First-principles data

Compound  Space group  Theory  Remark  Result  experiment
tetragonal lithium copper oxide (LiCuO$_2$)  I4$_1$/amd  r²SCAN+U  -  largest atomic magnetic moment 0.82 Bohr magnetons; magnetisation μ$_{0M}$ 0.00 T; magnetic energy difference ΔE = E$_{other}$ − E$_{FM}$ (lowest-energy other order) -178 meV per magnetic atom  -
rhombohedral Y$_4$P$_2$S  R$\bar{3}$m  r²SCAN  -  largest atomic magnetic moment 0.08 Bohr magnetons; magnetisation μ$_{0M}$ 0.00 T; absolute value of the spin polarization at E$_F$ 0.00 %  -
TiNbO4  I-4m2  r²SCAN  the magnetic order is undecided  largest atomic magnetic moment 0.40 Bohr magnetons; magnetisation μ$_{0M}$ 0.11 T; absolute value of the spin polarization at E$_F$ 79 %; magnetic energy difference ΔE = E$_{other}$ − E$_{FM}$ (lowest-energy other order) 6.2 meV per magnetic atom  -
rhombohedral potassium uranium sulfide (KUS$_2$)  R$\bar{3}$m  r²SCAN  the magnetic order is undecided  largest atomic magnetic moment 2.56 Bohr magnetons; magnetisation μ$_{0M}$ 0.32 T; magnetic energy difference ΔE = E$_{other}$ − E$_{FM}$ (lowest-energy other order) 1 meV per magnetic atom  -
tetragonal zinc manganese fluoride (Zn$_2$MnF$_6$)  I4/m  r²SCAN+U  -  largest atomic magnetic moment 4.26 Bohr magnetons; magnetisation μ$_{0M}$ 0.00 T; magnetic energy difference ΔE = E$_{other}$ − E$_{FM}$ (lowest-energy other order) -12 meV per magnetic atom  -
orthorhombic calcium cobalt oxide (CaCoO$_3$)  Pnma  r²SCAN  -  largest atomic magnetic moment 0.79 Bohr magnetons; magnetisation μ$_{0M}$ 0.23 T; magnetic energy difference ΔE = E$_{other}$ − E$_{FM}$ (lowest-energy other order) 1 meV per magnetic atom  -
monoclinic Ni$_6$Mg$_4$Ge$_2$AsO$_{16}$  C2/m  r²SCAN  the magnetic order is undecided  largest atomic magnetic moment 1.54 Bohr magnetons; magnetisation μ$_{0M}$ 0.00 T; absolute value of the spin polarization at E$_F$ 0.00 %; magnetic energy difference ΔE = E$_{other}$ − E$_{FM}$ (lowest-energy other order) -43 meV per magnetic atom  -
monoclinic gadolinium cobalt iridium boride (Gd$_2$CoIrB$_4$)  P2$_1$/m  r²SCAN+rVV10  -  largest atomic magnetic moment 6.97 Bohr magnetons; magnetisation μ$_{0M}$ 0.00 T  -
orthorhombic perovskite IrCaO$_3$  -  r²SCAN  -  largest atomic magnetic moment 0.46 Bohr magnetons; magnetisation μ$_{0M}$ 0.20 T; absolute value of the spin polarization at E$_F$ 82 %  IrCaO3 (Cmcm): saturation moment per atom = 0.008 μB (polycrystal, 5 K, SQUID magnetometry)
cubic manganese iron cobalt germanide (Mn$_4$Fe$_3$Co$_8$Ge)  Pm$\bar{3}$m  r²SCAN  -  largest atomic magnetic moment 3.16 Bohr magnetons; magnetisation μ$_{0M}$ 2.04 T; absolute value of the spin polarization at E$_F$ 56 %; magnetic energy difference ΔE = E$_{other}$ − E$_{FM}$ (lowest-energy other order) 64 meV per magnetic atom  -
trigonal lanthanum aluminum iodide (La$_2$AlI$_2$)  P$\bar{3}$m1  r²SCAN  -  largest atomic magnetic moment 0.26 Bohr magnetons; magnetisation μ$_{0M}$ 0.00 T; absolute value of the spin polarization at E$_F$ 0.00 %; magnetic energy difference ΔE = E$_{other}$ − E$_{FM}$ (lowest-energy other order) -9.1 meV per magnetic atom  -
rhombohedral indium rhenium oxide (In$_6$ReO$_{12}$)  R$\bar{3}$  r²SCAN  the magnetic order is undecided  largest atomic magnetic moment 0.44 Bohr magnetons; magnetisation μ$_{0M}$ 0.05 T; magnetic energy difference ΔE = E$_{other}$ − E$_{FM}$ (lowest-energy other order) -1 meV per magnetic atom  -
monoclinic intermetallic MnCu$_7$  C2/m  r²SCAN  -  largest atomic magnetic moment 3.85 Bohr magnetons; magnetisation μ$_{0M}$ 0.00 T; absolute value of the spin polarization at E$_F$ 0.00 %; magnetic energy difference ΔE = E$_{other}$ − E$_{FM}$ (lowest-energy other order) -23 meV per magnetic atom  -
Pb2CoTeO6  P21/c  r²SCAN+U  -  largest atomic magnetic moment 2.63 Bohr magnetons; magnetisation μ$_{0M}$ 0.00 T; magnetic energy difference ΔE = E$_{other}$ − E$_{FM}$ (lowest-energy other order) -14 meV per magnetic atom  ordered moment = 2.43 μB (for Co, at 5 K, by neutron diffraction, on a powder)
monoclinic thallium chromium tin sulfide (TlCrSnS$_4$)  Pm  r²SCAN+rVV10  -  largest atomic magnetic moment 2.75 Bohr magnetons; magnetisation μ$_{0M}$ 0.00 T; magnetic energy difference ΔE = E$_{other}$ − E$_{FM}$ (lowest-energy other order) -20 meV per magnetic atom  -
Ba4SrO4  I4/m  r²SCAN  the magnetic order is undecided  largest atomic magnetic moment 0.01 Bohr magnetons; magnetisation μ$_{0M}$ 0.03 T; absolute value of the spin polarization at E$_F$ 25 %  -
Mn4Co4SbAs3  P-43m  r²SCAN  -  largest atomic magnetic moment 3.61 Bohr magnetons; magnetisation μ$_{0M}$ 0.79 T; absolute value of the spin polarization at E$_F$ 90 %; magnetic energy difference ΔE = E$_{other}$ − E$_{FM}$ (lowest-energy other order) 13 meV per magnetic atom  -
orthorhombic MnPbGeO$_5$  Pbam  r²SCAN+U  -  largest atomic magnetic moment 2.57 Bohr magnetons; magnetisation μ$_{0M}$ 0.00 T; magnetic energy difference ΔE = E$_{other}$ − E$_{FM}$ (lowest-energy other order) -20 meV per magnetic atom  -
triclinic nickel oxide (Ni$_9$O$_{14}$)  P$\bar{1}$  r²SCAN+U  -  largest atomic magnetic moment 1.67 Bohr magnetons; magnetisation μ$_{0M}$ 0.00 T; magnetic energy difference ΔE = E$_{other}$ − E$_{FM}$ (lowest-energy other order) -86 meV per magnetic atom  -
Nb3MnFe4Sb4  P-43m  r²SCAN  -  largest atomic magnetic moment 3.69 Bohr magnetons; magnetisation μ$_{0M}$ 0.00 T; magnetic energy difference ΔE = E$_{other}$ − E$_{FM}$ (lowest-energy other order) -7 meV per magnetic atom  -
tetragonal titanium oxide (Ti$_3$O$_4$)  I4$_1$md  r²SCAN+U  -  largest atomic magnetic moment 0.97 Bohr magnetons; magnetisation μ$_{0M}$ 0.00 T; magnetic energy difference ΔE = E$_{other}$ − E$_{FM}$ (lowest-energy other order) -44 meV per magnetic atom  -
orthorhombic chromium zirconium vanadium oxide (CrZrV$_2$O$_6$)  Ibca  r²SCAN  -  largest atomic magnetic moment 2.47 Bohr magnetons; magnetisation μ$_{0M}$ 0.00 T; magnetic energy difference ΔE = E$_{other}$ − E$_{FM}$ (lowest-energy other order) -5 meV per magnetic atom  -
orthorhombic rhodium iridium oxide (RhIrO$_4$)  Cmmm  r²SCAN  -  largest atomic magnetic moment 0.18 Bohr magnetons; magnetisation μ$_{0M}$ 0.00 T; absolute value of the spin polarization at E$_F$ 0.00 %; magnetic energy difference ΔE = E$_{other}$ − E$_{FM}$ (lowest-energy other order) -6 meV per magnetic atom  -
tetragonal titanium vanadium carbide (Ti$_4$VC$_4$)  I4/m  r²SCAN  -  largest atomic magnetic moment 0.73 Bohr magnetons; magnetisation μ$_{0M}$ 0.00 T; absolute value of the spin polarization at E$_F$ 0.00 %; magnetic energy difference ΔE = E$_{other}$ − E$_{FM}$ (lowest-energy other order) -13 meV per magnetic atom  -